Q: What does DFT (PBEsol) give for HfMoGe$_{4}$ (C2/m) (using the NbMoGe$_{4}$ cell parameters) (remark: without LO-TO splitting)?
A: The highest optical phonon frequency at Γ is 244 cm⁻¹.

Task: estimate the DFT (PBEsol) result for Cs$_{4}$GaBr$_{5}$ (I4) (remark: doubtful).
Answer: m$_{e}$* 0.82 m0

Task: estimate the SevenNet-0 (machine-learned potential) result for Ti4AuGaC2 (P-6m2).
Answer: elastic modulus C$_{44}$ 56.61 GPa, isotropic Poisson ratio (VRH) 0.293, isotropic aggregate V$_{P}$ 5.416 km s⁻¹, polycrystalline transverse sound velocity 2.933 km s⁻¹ and Debye temperature (elastic) 403.8 K

Task: estimate the DFT (PBEsol) result for YIn$_{2}$BiSeS$_{3}$ (Pm) (remark: doubtful: the cells may differ in a second way, such as a distortion that only some of them made, so their differences needn't come from the stated change).
Answer: calculated smallest direct gap 1.032 eV

Q: What does DFT (r2SCAN) give for BaCa$_{2}$I$_{4}$Br$_{2}$ (C2)?
A: The highest phonon frequency at q = 0 for the cell used in the calculation is 196.1 cm⁻¹ and the E$_{mix}$ (ref. BaCa$_{2}$Br$_{6}$ and BaCa$_{2}$I$_{6}$, both P$\bar{3}$1m) is 2.288 meV atom⁻¹.

Q: What does DFT (r2SCAN) give for Ba3InO (Pm-3m) (+3% biaxial strain in the (001) plane)?
A: The density ρ is 5.236 g cm⁻³, the mean distance to the closest neighbouring atom is 2.984 Å, the smallest first-neighbour distance of oxygen is 2.676 Å, the longest O–X distance (X = first-shell neighbor) is 2.836 Å and the perpendicular strain ε$_{⊥}$ along the (001) normal is -2.806 %.

Task: estimate the DFT (r2SCAN) result for MgS (P42/mnm) (+2% biaxial strain in the (110) plane) (remark: without LO-TO splitting).
Answer: highest optical phonon frequency at Γ 359 cm⁻¹
In the lab, unstrained MgS (Fm-3m) shows a highest zone-centre phonon of 240 cm⁻¹ (infrared spectroscopy).

Task: estimate the r²SCAN+rVV10 result for Sr$_{2}$IrNi (R3m).
Answer: volume 30 Å³ per atom

Task: estimate the DFT (PBEsol) result for Cs$_{2}$NaLiZn$_{2}$O$_{4}$ (Cm).
Answer: bulk modulus B$_{0}$ 45 GPa

Q: What does optB88-vdW give for Cd5SSeTe3 (R3m, #160)?
A: The volume is 32 Å³ per atom.

Q: What does hybrid DFT (HSE06) give for Na3AgLi2Sb2 (P3m1)?
A: The heat of formation is -0.5 eV per atom.

Task: estimate the hybrid DFT (HSE06) result for Sc$_{2}$NbSiO$_{7}$ (Cm) (remark: doubtful: a missing or small moment may come from starting with too little spin, or none).
Answer: calculated bandgap energy 0.0 eV

Q: What does DFT (PBEsol) give for FrYSe$_{2}$ (R$\bar{3}$m) (uniaxially strained by -1.6% along [11$\bar{2}$0]) (remark: without LO-TO splitting)?
A: The highest optical phonon frequency at Γ is 203 cm⁻¹.

Task: estimate the DFT (r2SCAN) result for Mg$_{2}$Cd$_{2}$HgTe$_{5}$ (R3m) (-1.2% isotropic strain within the (0001) plane).
Answer: minimum optical phonon frequency ω$_{min}$ at the Γ point (imaginary modes negative) 18.19 cm⁻¹

Task: estimate the hybrid DFT (HSE06) result for LiVF$_{6}$ (C2/m) (uniaxially strained by -2.4% along [001]).
Answer: calculated bandgap energy 4.9 eV

Q: What does DFT (r2SCAN) give for In$_{2}$Ga$_{3}$AlP$_{6}$ (P$\bar{4}$m2) (using the In$_{2}$Ga$_{3}$AlAs$_{6}$ cell parameters)?
A: The mean distance to the closest neighbouring atom is 2.495 Å and the mean bond length between the P site and its 4 nearest neighbours is 2.520 Å.

Task: estimate the DFT (PBEsol) result for alpha-Pt$_{2}$Si (+2.4% (100) biaxial strain, out-of-plane dimension fixed).
Answer: calculated bandgap energy 0.0 eV

Q: What does DFT-LDA give for Ti$_{5}$Pt$_{3}$ (Im$\bar{3}$m) (using the Ti$_{5}$Rh$_{3}$ cell parameters)?
A: The calculated bandgap energy is 0.0 eV.

Q: What does HISS+SOC give for Hg$_{4}$Zn$_{3}$Se$_{2}$Te$_{5}$ (R3m)?
A: The volume is 30 Å³ per atom.

Q: What does PBEsol+DMFT give for Mn$_{3}$Ir (Pm$\bar{3}$m)?
A: The highest long-lived on-site d-electron moment in the paramagnetic (PM) phase is 3.724 Bohr magnetons and the largest unscreened (instantaneous) d-shell local moment is 3.859 Bohr magnetons.

Task: estimate the DFT (r2SCAN) result for Cs3ZnF6 (P-1).
Answer: minimum optical phonon frequency ω$_{min}$ at the Γ point (imaginary modes negative) 28.21 cm⁻¹

Q: What does DFT (PBEsol) give for GdGa$_{3}$O$_{6}$ (R3) (uniaxially strained by +2.4% along [0001])?
A: The calculated bandgap energy is 2.6 eV.

Q: What does DFT (PBEsol) give for Hf$_{5}$Pd (P4/mmm)?
A: The volume is 20 Å³ per atom.

Task: estimate the PET-MAD-S 1.6 (machine-learned potential) result for NbWRhAl (P4mm).
Answer: minimum optical phonon frequency ω$_{min}$ at the Γ point (imaginary modes negative) 118.8 cm⁻¹

Task: estimate the hybrid DFT (HSE06) result for Ca$_{2}$Li$_{2}$SeTeF$_{2}$ (P4mm).
Answer: heat of formation -2.5 eV per atom

Task: estimate the DFT (r2SCAN) result for SrAlF$_{6}$ (Fm$\bar{3}$m).
Answer: density ρ 2.552 g cm⁻³, mean distance to the closest neighbouring atom 1.870 Å, a 8.411 Å and mean bond length between the Sr site and its 6 nearest neighbours 2.413 Å

Q: What does hybrid DFT (HSE06) give for In$_{2}$GaAlAs$_{2}$P$_{2}$ (Cm)?
A: The calculated bandgap energy is 1.5 eV.

Q: What does DFT-LDA give for Ba$_{2}$NBr (R$\bar{3}$m)?
A: The volume is 27 Å³ per atom.

Q: What does DFT (PBEsol) give for LaAgCuZn$_{3}$ (P$\bar{6}$m2)?
A: The heat of formation is -0.3 eV per atom.

Q: What does DFT (PBEsol) give for A15 Nb3Sn (Pm-3n) (+2% uniaxial strain along [111])?
A: The DOS within ~0.2 eV of E$_{F}$ is 1.377 states/eV per atom, the strain energy per atom is 1.381 meV atom⁻¹ and the longitudinal stress in uniaxial tension (+) or compression (−) is 1.343 GPa.

Task: estimate the AM05 result for B8 MgTe (+3% (11$\bar{2}$0) biaxial strain, out-of-plane dimension fixed).
Answer: minimum optical phonon frequency ω$_{min}$ at the Γ point (imaginary modes negative) 82.01 cm⁻¹, mean clamped-ion dielectric constant 9.107 and static refractive index n(0) averaged over directions 3.018

Task: estimate the DFT (PBEsol) result for Hf2Ta2CN (Cmmm).
Answer: heat of formation -0.9 eV per atom